First-principles data

compound; space group; system; method; remark; result; measured
HfZrBi2Br2; -; 2D sheet, both in-plane lattice constants changed by +1.5%; LDA; -; density of states within about 0.2 eV of the Fermi energy 0.515 states/eV per atom; -
tetragonal CoNiAl2; P4/mmm, no. 123; under biaxial strain of -3.6% in the (110) plane; EAM (force field); -; V/N 14.3 Å³/atom; -
WTiV2Si4; Pmm2; -0.75% biaxial strain in the (100) plane; WC; -; density of states within about 0.2 eV of the Fermi energy 0.471 states/eV per atom; -
orthorhombic TaNb5As2P4; Imm2, no. 44; -1% [001] uniaxial strain; GGA-PBEsol; -; V/N 16.0 Å³/atom; -
rock-salt AlN; -; under biaxial strain of -4.5% in the (110) plane; LAK; -; V/N 7.6 Å³/atom; unstrained AlN (P63mc): volume = 10.43 Å³/atom (diffraction)
rhombohedral ZnSiO3; R32, no. 155; -1% [0001] uniaxial strain; MACE-MPA-0 (machine-learned potential); -; V/N 9.1 Å³/atom; unstrained ZnSiO3 (C2/c): volume = 11.05 Å³/atom (diffraction)
cubic Li2PdIn; F-43m, no. 216; -; vdW-DF2; without LO-TO splitting; top zone-centre optical mode 337 cm-1; -
NaCl-type CsF; -; -; LDA; -; bulk modulus B0 34 GPa; bulk modulus = 23.5 GPa (rock-salt)
hexagonal Ge; P6_3/mmc, no. 194; -; r²SCAN; -; V/N 18.8 Å³/atom; Ge (Fd-3m): volume = 22.64 Å³/atom (298 K, diffraction)
trigonal Zn2SSe; P3m1, no. 156; -; GGA-PBEsol; -; "a 3.875 Å; lattice parameter c 6.370 Å; density ρ 4.847 g/cm3; mean distance to the closest neighbouring atom 2.348 Å; min. NN distance for Zn 2.317 Å"; -
orthorhombic Fe4Co3Pt; Cmmm, no. 65; -; MACE-MPA-0 (machine-learned potential); -; "arithmetic mean of the Voigt and Reuss shear moduli 78.08 GPa; modulus of elasticity (Hill average) 208.3 GPa; isotropic Poisson ratio (VRH) 0.334; longitudinal sound speed in the polycrystalline material 5.594 km s⁻¹; vt (polycrystal) 2.792 km s⁻¹; θD^el 403.6 K"; -
monoclinic Sn6P3I2Cl; C2/m, no. 12; external pressure of 0.5 GPa; r²SCAN; -; density of states within about 0.4 eV of the Fermi energy 0.113 states/eV per atom; -
HfZrN2; P-6m2; -; PET-MAD-S 1.6 (machine-learned potential); -; V/N 11.8 Å³/atom; -
rhombohedral Sb2FeGaO6; R3, no. 146; under biaxial strain of -2% in the (0001) plane; GGA-PBEsol; doubtful: the k-points may have missed a band edge, or a crossing of bands; directionally averaged hole effective mass (harmonic mean) 2.142 mₑ; -
tetragonal BaCaF4; P4/mmm, no. 123; under biaxial strain of +2% in the (001) plane; LDA; -; average electron effective mass 0.59 mₑ; -
Pb2BiTaO6; Amm2; -0.75% biaxial strain in the (001) plane; GGA-PBEsol; -; "energy difference ΔE with respect to the unstrained lattice 0.777 meV per atom; ⟨σ∥⟩ (tension positive) -0.968 GPa"; -
monoclinic SiO2; Cc, no. 9; -3% [100] uniaxial strain; PET-OMAD-S (machine-learned potential); -; "energy difference ΔE with respect to the unstrained lattice 1.961 meV per atom; uniaxial stress σ (positive in tension) -1.361 GPa"; -
cubic ZnS; F-43m, no. 216; fixed ZnSe cell; GGA-PBEsol; -; εs 11.8; unstrained ZnS (β, F-43m): static permittivity = 8.3
orthorhombic Fe4Co; Fmmm, no. 69; [100] axis strained by +3%, remaining dimensions unchanged; GGA-PBEsol; -; "degree of spin polarisation around EF 3.26 %; maximum site-projected spin moment 2.437 μB; uniaxial stress σ (positive in tension) 7.817 GPa"; -
trigonal Hf2ZrMoN4; P3m1, no. 156; under biaxial strain of +1% in the (0001) plane; GGA-PBEsol; -; "a 3.071 Å; lattice parameter c 11.31 Å; density ρ 10.79 g/cm3; mean distance to the closest neighbouring atom 2.243 Å; shortest Mo–X distance (X in the first shell) 2.212 Å; first-shell Mo bond distance (max.) 2.264 Å"; -
AlB3N3As; P3m1; -; revPBE+D3(BJ); -; density of states within about 0.2 eV of the Fermi energy 0.212 states/eV per atom; -
wurtzite InN; P63mc; -1% biaxial strain in the (11-20) plane; GFN1-xTB (tight binding); without LO-TO splitting; top zone-centre optical mode 437 cm-1; InN (F-43m): highest zone-centre phonon = 457 cm⁻¹ (film, Raman scattering)
ScNbO4; P-4m2; at 5 GPa; GW (G0W0@PBE); -; theoretical band gap 2.94 eV; ScNbO4 (monoclinic wolframite-type, P2/c) at ambient pressure: band gap = 4.8 eV (powder, UV-vis diffuse reflectance)
orthorhombic TiW; Cmmm, no. 65; -; MACE-MPA-0 (machine-learned potential); -; lowest ω_opt(Γ) (< 0 if imaginary) 139.4 cm-1; -
PtP2; C2/c; -; GGA-PBE; -; "density ρ 8.309 g/cm3; mean distance to the closest neighbouring atom 2.272 Å; a 7.045 Å; lattice parameter b 5.861 Å; lattice parameter c 5.860 Å; lattice parameter β (conventional cell) 121.9 deg"; PtP2 (pyrite type, Pa-3): density = 9.25 g/cm³ (298 K)
trigonal WTiN2; P3m1, no. 156; fixed WMoN2 cell; GGA-PBEsol; -; density of states at the Fermi level 0.506 states/eV per atom; -
HfSi3O8; P3m1; -; SevenNet-l3i5+D3(BJ) (machine-learned potential); -; V/N 19.9 Å³/atom; -
tetragonal ZrO2; -; -; r²SCAN; doubtful: two programs disagree under PBEsol; V/N 11.3 Å³/atom; volume = 11.13 Å³/atom (diffraction)
cubic In3GaP4; P-43m, no. 215; -; GGA-PBE; -; V/N 25.0 Å³/atom; -
HfTaN2; P-6m2; -; rSCAN; -; V/N 11.0 Å³/atom; -
Co2Pt3PdNi2; Pmm2; -2% biaxial strain in the (100) plane; GGA-PBE; -; "first-shell Pd bond distance (max.) 2.740 Å; perpendicular strain ε⊥ along the (100) normal 2.412 %"; -
trigonal In6As5Sb; P3m1, no. 156; -; PET-OMat-S (machine-learned potential); -; lowest ω_opt(Γ) (< 0 if imaginary) 24.97 cm-1; -